Simulation summary

According to DFT-HSE06, HfCu4Ga in F-43m has a calculated VBM–CBM gap of 0.0 eV. According to DFT-r2SCAN, HfGe2 in Cmcm ((001) biaxial strain, ε = +1.5%) has a calculated VBM–CBM gap of 0.0 eV. As measured, unstrained HfGe2 (Cmcm) has a band gap of 0 eV (a metal, no gap). At the DFT-HSE06 level, Al2Ag2Se3S in Cm (2 GPa) shows a calculated VBM–CBM gap of 1.9 eV. According to DFT-PBEsol, orthorhombic Cu2GeSe3 in Imm2 (-1% biaxial strain in the (001) plane) has a calculated VBM–CBM gap of 0.0 eV. In experiments on unstrained Cu2GeSe3 (Imm2), the band gap is 0.78 eV (direct). According to DFT-HSE06, Pd2AuInSn in P3m1 has a calculated VBM–CBM gap of 0.0 eV. According to r²SCAN+D3(BJ), 1T-PtS2 in P-3m1 (-1.5% biaxial strain in the (10-10) plane) has a calculated VBM–CBM gap of 0.6 eV. When unstrained PtS2 (P-3m1) is measured, the band gap is 0.7 eV (powder, quoted from Hulliger). At the DFT-HSE06 level, AgAlTeSe in I212121 shows a calculated VBM–CBM gap of 2.1 eV. According to LC-ωPBE, GaAlBAs3 in P3m1 ((0001) biaxial strain, ε = -1.5%) has a calculated VBM–CBM gap of 5.7 eV. According to optB88-vdW, La4S2TeSeH4 in C2/m ((001) biaxial strain, ε = +1.6%) has a calculated VBM–CBM gap of 2.0 eV. According to r²SCAN+SOC, Sc2GaSi2 in P4/mbm has a calculated VBM–CBM gap of 0.0 eV. At the PBEsol+D3(BJ) level, Cd5Se3Te2 in R3m (+1.5% strain applied along the [0001] axis) shows a calculated VBM–CBM gap of 0.0 eV. In the lab, CdSe0.6Te0.4 (hexagonal, P63mc) shows a band gap of 1.55 eV (film, optical absorption). At the DD-RSH-CAM level, MgZnO2 in P4/nmm ((001) biaxial strain, ε = -1%) shows a calculated VBM–CBM gap of 5.4 eV. Experiment gives Mg0.5Zn0.5O (alloy) a band gap of 4.5 eV (film, metastable solid solution). According to MS-PBEl, Rh2ZnSi in P4/mmm (with the lattice vectors of Rh2ZnAl) has a calculated VBM–CBM gap of 0.0 eV. According to DFT-HSE06, ZrVNiSi3 in Amm2 has a calculated VBM–CBM gap of 0.0 eV. According to DFT-HSE06, YRhTe in F-43m has a calculated VBM–CBM gap of 0.9 eV. At the DFT-PBEsol level, ThSiSe in I4/mmm shows a calculated VBM–CBM gap of 0.0 eV. At the HSEsol level, ZnY3N in Pm-3m (on the lattice of MgY3N) shows a calculated VBM–CBM gap of 0.0 eV. At the DFT-HSE06 level, In3GaSb4 in I-42m shows a calculated VBM–CBM gap of 0.3 eV. At the DD-r²SCANH level, cubic perovskite SrSiO3 (10 GPa) shows a calculated VBM–CBM gap of 7.0 eV. According to LDA (VWN), 2H-WS2 in P63/mmc (+1.12% shear strain between [11-20] and [0001]) has a calculated VBM–CBM gap of 1.0 eV. When unstrained WS2 (P63/mmc) is measured, the band gap is 1.35 eV (indirect). According to DFT-HSE06, CaGeF6 in Fm-3m has a calculated VBM–CBM gap of 8.8 eV. According to HISS, LaYRhPd in Amm2 (with the lattice vectors of LaYRhNi) has a calculated VBM–CBM gap of 0.0 eV. According to DFT-HSE06, Ti3GeO8 in C222 has a calculated VBM–CBM gap of 4.0 eV. At the DFT-HSE06 level, hcp Ni in P63/mmc (+1.5% shear strain between [1-100] and [11-20]) (remark: doubtful: the cell isn't fully relaxed) shows a calculated VBM–CBM gap of 0.0 eV. When unstrained Ni (Fm-3m) is measured, the band gap is 0 eV (a metal, no gap). According to DD-r²SCANH, CsIrTe2 in R-3m (+2.25% axial strain along [0001] at fixed cross-section) has a calculated VBM–CBM gap of 1.6 eV. According to r²SCAN+rVV10, CaMg2N2O8 in P-3 has a calculated VBM–CBM gap of 5.4 eV. According to DFT-HSE06, MgZn2O3 in P3m1 (ε_biax = +3% in the (0001) plane, all other strains zero) has a calculated VBM–CBM gap of 2.7 eV. Measurements on MgZn2O3 (alloy, P63mc) find a band gap of 3.99 eV (film, optical transmission). At the HSEsol level, MgBr2 in R-3m (with the lattice vectors of MgCl2) shows a calculated VBM–CBM gap of 5.8 eV. Measurements on unstrained MgBr2 (P-3m1) find a band gap of 8.2 eV. According to DFT-PBEsol, Ir2PdGa3 in P4/mmm has a calculated VBM–CBM gap of 0.0 eV. At the DFT-HSE06 level, delafossite PdCoO2 in R-3m (+1.5% axial strain along [0001] at fixed cross-section) shows a calculated VBM–CBM gap of 0.0 eV. Experimentally, unstrained PdCoO2 (R-3m) has a band gap of 0 eV (a metal, no gap). According to HSEsol, ScCuSi in P-62m (with the lattice vectors of ScRuSi) has a calculated VBM–CBM gap of 0.0 eV. According to vdW-DF-cx, La2Ir3Ge in R-3m has a calculated VBM–CBM gap of 0.0 eV.